First-principles data

Formula	Symmetry	Case	Functional	Remark	Result	measured
ScInS3	I41/amd	-	r²SCAN+rVV10	-	incompressibility 60 GPa	-
hexagonal MoTi₄Ge₃	P6₃22	-	r2SCAN	-	E_form -0.67 eV per atom	-
cubic Al₃InP₄	P4̄3m	Sn_P center	the study of a defect (r²SCAN, against HSE06's band edges)	-	ΔH_f of the defect at E_F = E_VBM + E_g/2 in its most favorable growth limit 2.27 eV	-
In₂Te₅(I)	Cc	Brᵢ center	the study of a defect (r²SCAN+rVV10, against HSE06's band edges)	-	ΔH_f of the defect at E_F = E_VBM + E_g/2 in its most favorable growth limit 1.71 eV; interstitial formation energy at mid-gap (elemental reference) 0.63 eV	-
monoclinic Zn₂Na₂S₃	C2/c	-	the study of doping limits (r²SCAN+rVV10, against HSE06's band edges)	-	n-type Fermi-level pinning position below the conduction band edge 0.72 eV; p-type doping limit relative to the valence band maximum 0.64 eV	-
rhombohedral Hg	R3̄m	spin-paired calculation	r2SCAN	-	mean atomic volume 27.0 A^3/atom	Hg (R-3m): volume 23.35 Å³/atom (diffraction)
orthorhombic Cu₅Pd₅Sm₂	Cmmm	-	r2SCAN	-	E_form -0.47 eV per atom	-
brannerite-type V₂MnO₆	-	-	r2SCAN	-	computed minimum direct energy gap 1.04 eV	smallest direct gap 1.44 eV (powder, diffuse reflectance)
tetragonal Ir₄Co₅	I4/mmm	-	r2SCAN	-	max. atomic moment 1.95 μ_B; net magnetization 1.04 T; absolute value of the spin polarization at E_F 30 %; energetic preference for ferromagnetism over the lowest-lying alternative ordering 9 meV per magnetic atom	-
double perovskite BiLuSr₂O₆	-	-	r2SCAN	-	net spin moment 0.00 μ_B/atom	-
hexagonal Cu₇As	P6̄m2	-	r²SCAN+rVV10	-	net spin moment 0.00 μ_B/atom	-
monoclinic Ca₃P₂	C2/m	-	r²SCAN+rVV10	-	incompressibility 44 GPa	-
monoclinic SnTl₂SeS₂	C2/m	-	r2SCAN	-	computed minimum direct energy gap 1.15 eV	-
monoclinic Ga₂SrO₄	P2₁	-	r2SCAN	-	mean atomic volume 14.5 A^3/atom	Ga2SrO4 (P21/c): volume 14.42 Å³/atom (diffraction)
tetragonal Pd₅DyGe	P4/mmm	-	RPBE	+0.87 eV on another face	hydrogen adsorption energy minus sulfur adsorption energy calculated with the RPBE functional 1.12 eV	-
rhombohedral GaCdSbSe	R3m	(112̄0) slab, against: Si	HSE06, as a correction to r²SCAN+rVV10	-	ionization potential from the HSE06 hybrid functional 5.15 eV; HSE06 electron affinity 4.18 eV	-